Computed values

crystal, symmetry, system, theory, remark, top zone-centre optical mode [cm^-1], lab value
tetragonal Al6IrY, "P4/mmm, no. 123", -, SevenNet-0 (machine-learned potential), without LO-TO splitting, 441, -
orthorhombic SnMg2Rb4Si, "Amm2, no. 38", -, PET-OMat-S (machine-learned potential), without LO-TO splitting, 338, -
monoclinic Si2H2Cl4, "P2_1/c, no. 14", at 4 GPa, r2SCAN+D3(BJ), without LO-TO splitting, 2356, -
trigonal SnSe2, "P-3m1, no. 164", same cell size and shape as SnS2, r2SCAN+D3(BJ), without LO-TO splitting, 274, -
C8H10ClN3O, P-1, -, r2SCAN+D3(BJ), without LO-TO splitting, 3598, -
orthorhombic In2Sc3N5, "Immm, no. 71", +1.5% (100) biaxial strain, DFT (r2SCAN), without LO-TO splitting, 604, -
orthorhombic Ni5MnFe2, "Pmmm, no. 47", -, SevenNet-0 (machine-learned potential), without LO-TO splitting, 271, -
monoclinic SnPbMg2Se4, "P2/m, no. 10", -, PET-OMat-S (machine-learned potential), without LO-TO splitting, 217, -
C18H10F3NO6S4, P-1, at 2 GPa, rVV10, without LO-TO splitting, 3156, -
orthorhombic TiGe, "Cmmm, no. 65", same cell size and shape as TiSi, DFT (r2SCAN), without LO-TO splitting, 322, -
cubic Cd2Ti6C, "Fm-3m, no. 225", -, MACE-MPA-0 (machine-learned potential), without LO-TO splitting, 456, -
cassiterite (SnO2), -, -, DFT-PBEsol, without LO-TO splitting, 733, "highest zone-centre phonon = 779.5 cm⁻¹ (rutile, powder, 80 K, Raman spectroscopy)"
monoclinic ScLuGe2O7, "C2, no. 5", -, MACE-MPA-0+D3(BJ) (machine-learned potential), without LO-TO splitting, 884, -
cubic Rh7Zn, "Fm-3m, no. 225", -, PET-MAD-S 1.6 (machine-learned potential), without LO-TO splitting, 256, -
tetragonal Rh6CrLu, "P4/mmm, no. 123", -, hybrid DFT (HSE06), without LO-TO splitting, 252, -
TiTaCo6, Fm-3m, -, PET-OMat-S (machine-learned potential), without LO-TO splitting, 273, -